DFT results

Mg5Cd2S7 (R3m) was studied in GGA-PBEsol, where its computed minimum direct energy gap equals 2.058 eV.

Within r2SCAN meta-GGA, Al3In2As4Sb (Imm2) is found to have a volume per atom of 26 Å³ per atom.

Within GGA-PBEsol, Ga2Al2InSb5 (P1) is found to have a ΔE_f of -0.1 eV/atom.

Nb5As (Cmmm) was studied in GGA-PBEsol, where its DOS near E_F (about ±0.2 eV) equals 0.810 states/eV per atom.

Within r2SCAN meta-GGA, Hg5Pt3 (Cmmm) is found to have a DOS near E_F (about ±0.2 eV) of 0.271 states/eV per atom.

Within optB88-vdW, ReTa3S6Se2 (Imm2) (remark: doubtful: it includes the strain energy of another functional's geometry) is found to have a ΔE_f of -1.1 eV/atom.

Within r2SCAN meta-GGA, RhCu2Al4 (Cmmm) is found to have a volume per atom of 14 Å³ per atom.

C8H32B6CrO2 (P21/c) (at 1.5 GPa) was studied in r2SCAN+rVV10 (remark: not the ground state; doubtful: the cells may be in different spin or electronic states, so their differences needn't come from the stated change), where its total magnetic moment per atom equals 0.1 μ_B/atom.

C6H3I3 (P212121) (at 6 GPa) was studied in HSE06+D3 (remark: without LO-TO splitting), where its highest-frequency Γ mode without LO–TO splitting equals 3224 cm-1.

Within PET-OMat-S (machine-learned potential), CoYF5 (C2/c) is found to have an incompressibility of 87 GPa.

Within HSE06 hybrid DFT, Mg2Ta2Sc (I4/mmm) is found to have a computed VBM–CBM gap of 0.0 eV.

Ge3Sn4 (R3c) was studied in r2SCAN meta-GGA, where its volume per atom equals 26 Å³ per atom.

VBaP2 (P4/nmm) was studied in GGA-PBEsol, where its mass density equals 4.546 g/cm^3, its mean nearest-neighbor separation equals 2.492 Å, its lattice parameter along the a axis equals 4.563 Å, its c-axis length equals 8.780 Å and its average V-site bond length (5 nearest neighbors) equals 2.342 Å.

Within PET-OMat-S (machine-learned potential), Mo3W2Nb3 (Immm) is found to have a Hill shear modulus of 83.91 GPa, a Young's modulus (Voigt–Reuss–Hill average) of 224.6 GPa, a ν (Hill average) of 0.339, a v_L (polycrystal) of 5.446 km/s, a polycrystalline transverse sound velocity of 2.691 km/s and an elastic Debye temperature θ_D of 351.6 K.

Within SevenNet-0 (machine-learned potential), Ni3FeMn4 (Pmmm) (-1% uniaxial strain along [010]) is found to have a volume per atom of 12 Å³ per atom.

Measurements on Al0.5Ga1.5O3 (alloy, monoclinic beta, C2/m) find a band gap of 5.15 eV (film, XPS energy loss onset). Within M06-SX, Ga3AlO6 (Cmc21) is found to have a computed minimum direct energy gap of 4.454 eV.

NiPtBa2S6 (Fm-3m) (at 2 GPa) was studied in TM, where its DOS near E_F (about ±0.2 eV) equals 1.030 states/eV per atom.

RuCsO3 (P21/c) was studied in GGA-PBEsol (remark: not the ground state; without LO-TO splitting), where its highest-frequency Γ mode without LO–TO splitting equals 859 cm-1.

GaIn4P5 (I-4) was studied in PET-OMat-S (machine-learned potential), where its ΔE_f equals -0.3 eV/atom.

Co2Pt3Mn (Pmm2) was studied in GGA-PBEsol, where its maximum atom-resolved spin moment equals 3.076 μB.

Within HSE06 hybrid DFT, tetragonal copper nitroprusside (CuFeC5N6O) (+0.8% biaxial strain in the (110) plane) is found to have a maximum atom-resolved spin moment of 0.775 μB, a strain energy per atom of 0.427 meV/atom and a mean in-plane normal stress in the tension-positive convention of 0.667 GPa.

MgZrF6 (Fm-3m) was studied in r2SCAN meta-GGA, where its volume per atom equals 16 Å³ per atom.

In experiments on unstrained Pt3Nb (P21/m), the volume is 15.35 Å³/atom (diffraction). Within SOGGA, Pt3Nb (Pm-3m) (+1.5% uniaxial strain along [001]) is found to have a volume per atom of 15 Å³ per atom.

Within MACE-MPA-0 (machine-learned potential), V2Ti2C3 (R3m) is found to have a lowest zone-center optical phonon frequency (negative if imaginary) of 105.0 cm-1.

NiRuMoNb (F-43m) was studied in PBEsol+SOC, where its DOS near E_F (about ±0.2 eV) equals 1.365 states/eV per atom.

Within rev-vdW-DF2, Ta2RhIrBa2F2 (P-4m2) is found to have a DOS near E_F (about ±0.2 eV) of 0.814 states/eV per atom.

Within WC, ScPt2Cu (P4/mmm) (on the lattice of ScPt2Hg) is found to have a DOS near E_F (about ±0.2 eV) of 0.199 states/eV per atom and an avg. Fermi velocity v_F of 5.515 10⁵ m/s.

BiCoY6Sb (P-6) (+3% biaxial strain in the (10-10) plane) was studied in GGA-PBEsol (remark: doubtful: the average over energy may be far from the value at the Fermi level itself, and can even change the other way), where its DOS near E_F (about ±0.2 eV) equals 1.284 states/eV per atom.

Al2NbZr3C2 (P3m1) was studied in MS2 (remark: doubtful: it includes the strain energy of another functional's geometry), where its ΔE_f equals -0.7 eV/atom.

Within r2SCAN+SOC, Mo5MgTe8 (F-43m) (remark: doubtful: the gap is so narrow that the bands may be inverted) is found to have a hole effective mass m_h* harmonically averaged over directions of 1.427 m_e.

Ag2Co5Ir (Amm2) (-0.5% uniaxial strain along [001]) was studied in r2SCAN meta-GGA, where its DOS near E_F (about ±0.2 eV) equals 0.695 states/eV per atom, its electron spin polarization in an energy window around E_F equals -63.74 %, its maximum atom-resolved spin moment equals 2.101 μB, its strain energy per atom equals 0.151 meV/atom and its uniaxial stress σ (positive in tension) equals -0.679 GPa.

Within GGA-PBEsol, BeMnO2 (I-42d) (on the lattice of BeMgO2) is found to have a total magnetic moment per atom of 1.2 μ_B/atom.